DFT results

In the lab, unstrained LaAlO3 (perovskite, R-3c) shows a band gap of 5.6 eV. When rhombohedral LaAlO3 in R-3c (-1.2% uniaxial strain along [1-100]) is calculated with rMGGAC, the computed minimum vertical band gap is 4.368 eV.
When ordered In0.5Al0.5P0.25As0.75 in P3m1, no. 156 (biaxial ε∥ = +1.2%, (10-10) plane) is calculated with DFT-HSE06, the computed minimum vertical band gap is 1.331 eV, the elastic strain energy is 3.079 meV/atom and the average in-plane stress (tensile positive) is 1.630 GPa.
When MoW2N6 in C222, no. 21 (P = 1.5 GPa) is calculated with DFT-HSE06, the computed minimum vertical band gap is 1.632 eV.
When unstrained InSe (rhombohedral, R3m) is measured, the smallest direct gap is 1.35 eV. We ran HSE06+D3 on γ-indium monoselenide in R3m, no. 160 (+2.25% shear, axes [1-100] and [11-20]) and found that its computed minimum vertical band gap is 1.214 eV, its elastic strain energy is 1.168 meV/atom and its shear component of the stress tensor is 0.555 GPa.
When CdSn3O4 in Amm2 (+2% biaxial strain in the (001) plane, other dimensions held) is calculated with HSE06+D3(BJ) (remark: doubtful), the computed minimum vertical band gap is 1.954 eV.
When ScInO2 in P63/mmc, no. 194 is calculated with DFT-r2SCAN, the computed minimum vertical band gap is 0.756 eV.
In the lab, unstrained SiC (3C, F-43m) shows a smallest direct gap of 6.0 eV (298 K). We ran SG4 on 33R-silicon carbide in R3m, no. 160 (biaxially strained by +3% in the (0001) plane, cell otherwise fixed) and found that its computed minimum vertical band gap is 2.854 eV.
When bismuth oxyselenide in I4/mmm, no. 139 (+3.6% shear, axes [100] and [001]) is calculated with DFT-r2SCAN, the computed minimum vertical band gap is 1.741 eV.
When Pb2BiNbO6 in C2/m, no. 12 is calculated with TASK, the computed minimum vertical band gap is 2.565 eV.
In experiments on In2O3 (bixbyite, Ia-3), the band gap is 2.9 eV (direct). When indium oxide in C2/m, no. 12 is calculated with GW (G0W0@PBEsol), the computed minimum vertical band gap is 1.668 eV.
We ran LMBJ on ordered Zr0.5Ti0.5PtSi in P-4m2, no. 115 and found that its computed minimum vertical band gap is 1.258 eV.
When TiSn2S3Se3 in P3m1, no. 156 is calculated with B1WC, the computed minimum vertical band gap is 1.139 eV.
When ordered Cd0.4Mg0.6S0.4Te0.6 in R3m, no. 160 (biaxially strained by +2% in the (0001) plane, cell otherwise fixed) is calculated with rSCAN, the computed minimum vertical band gap is 1.049 eV.
When Rb2LiBi in Cmcm (-2% biaxial strain in the (001) plane) is calculated with vdW-DF-C09, the computed minimum vertical band gap is 0.608 eV.
When ordered Mg0.2Cd0.8Se in R3m, no. 160 (biaxial ε∥ = -2.4%, (0001) plane) is calculated with DFT-PBEsol, the computed minimum vertical band gap is 0.684 eV.
When AcRhH6 in R-3m, no. 166 (biaxially strained by -3% in the (0001) plane, cell otherwise fixed) is calculated with TASK, the computed minimum vertical band gap is 3.159 eV.
We ran DD-r2SCANH on WSeCl4 in P-1 and found that its computed minimum vertical band gap is 3.077 eV.
When Ba3SrTa2O9 in P-3m1 is calculated with EV93, the computed minimum vertical band gap is 3.842 eV.
Measurements on unstrained ZnP2 (P41212) find a smallest direct gap of 2.46 eV (optical spectra). We ran DFT (LDA) on alpha-zinc diphosphide in P43212, no. 96 (uniaxial strain ∥ [001]: -2.25%) and found that its computed minimum vertical band gap is 1.263 eV.
When B2PAs in I-42d, no. 122 (uniaxial strain ∥ [110]: -3%) is calculated with EV93, the computed minimum vertical band gap is 1.251 eV.
We ran DFT-HSE06 on NaHf2N3 in P-3m1 and found that its computed minimum vertical band gap is 3.812 eV.
When Ag2CuNbTe4 in P-42m, no. 111 is calculated with DFT-HSE06, the computed minimum vertical band gap is 1.995 eV.
When ScInAl2N4 in P-4m2 (+1.2% biaxial strain in the (100) plane) is calculated with LMBJ, the computed minimum vertical band gap is 2.850 eV.
When CsYSSe in R3m, no. 160 (in the CsScSSe lattice) is calculated with MS-B86bl, the computed minimum vertical band gap is 2.788 eV.